Calculated properties

* BaSrTiF6 (Aea2): r2SCAN+U (remark: the magnetic order is undecided) maximum local magnetic moment 1.29 μ_B, magnetic polarization J 0.15 T, energy advantage of parallel spin alignment over the best alternative arrangement 0.0 meV per magnetic atom
* CuNi2CrO6 (R3): r2SCAN+U maximum local magnetic moment 1.91 μ_B, magnetic polarization J 0.37 T, modulus of the electron spin polarization P(EF) 100 %
* orthorhombic iron beryllium boride FeBe2B2 (Pnnm): DFT (r2SCAN) maximum local magnetic moment 1.31 μ_B, magnetic polarization J 0.00 T, modulus of the electron spin polarization P(EF) 0.00 %, energy advantage of parallel spin alignment over the best alternative arrangement -25 meV per magnetic atom
* triclinic osmium chloride OsCl5 (P-1): r2SCAN+rVV10 maximum local magnetic moment 1.43 μ_B, magnetic polarization J 0.00 T, energy advantage of parallel spin alignment over the best alternative arrangement -41 meV per magnetic atom
* orthorhombic cesium iron oxide CsFeO2 (Ima2): r2SCAN+U maximum local magnetic moment 3.67 μ_B, magnetic polarization J 0.00 T, energy advantage of parallel spin alignment over the best alternative arrangement -348 meV per magnetic atom; vs experiment: CsFeO2 (Pbca): ordered moment = 3.9 μB (for Fe, neutron powder diffraction)
* triclinic Ag2Cu2O2(SeO3) (P-1): r2SCAN+rVV10 maximum local magnetic moment 0.56 μ_B, magnetic polarization J 0.00 T
* Cu2Cr3S5 (P6/mmm): DFT (r2SCAN) maximum local magnetic moment 2.87 μ_B, magnetic polarization J 0.00 T, modulus of the electron spin polarization P(EF) 0.00 %, energy advantage of parallel spin alignment over the best alternative arrangement -80.2 meV per magnetic atom
* rhombohedral bismuth iron oxide BiFeO3 (R-3): hybrid DFT (HSE06) maximum local magnetic moment 3.69 μ_B, magnetic polarization J 0.00 T, energy advantage of parallel spin alignment over the best alternative arrangement -309 meV per magnetic atom; vs experiment: BiFeO3 (perovskite, R3c): ordered moment = 3.7 μB (for Fe, neutron diffraction); BiFeO3 (rhombohedral perovskite): saturation magnetisation = 0.00616 T (weak ferromagnetism of antiferromagnet, polycrystalline film on glass)
* tetragonal manganese cobalt silicide MnCoSi4 (P4/mmm): DFT (r2SCAN) maximum local magnetic moment 0.45 μ_B, magnetic polarization J 0.00 T, modulus of the electron spin polarization P(EF) 0.00 %, energy advantage of parallel spin alignment over the best alternative arrangement -5 meV per magnetic atom
* NiC (P-3m1): r2SCAN+rVV10 (remark: the magnetic order is undecided) maximum local magnetic moment 0.86 μ_B, magnetic polarization J 0.46 T, modulus of the electron spin polarization P(EF) 72 %, energy advantage of parallel spin alignment over the best alternative arrangement 0.0 meV per magnetic atom
* Sc7Si3 (R-3): DFT (r2SCAN) (remark: the magnetic order is undecided) maximum local magnetic moment 0.33 μ_B, magnetic polarization J 0.09 T, modulus of the electron spin polarization P(EF) 11 %, energy advantage of parallel spin alignment over the best alternative arrangement -1 meV per magnetic atom
* tetragonal tantalum manganese carbide Ta3Mn3C (P4/mmm): DFT (r2SCAN) maximum local magnetic moment 3.63 μ_B, magnetic polarization J 0.36 T, modulus of the electron spin polarization P(EF) 5 %, energy advantage of parallel spin alignment over the best alternative arrangement -131 meV per magnetic atom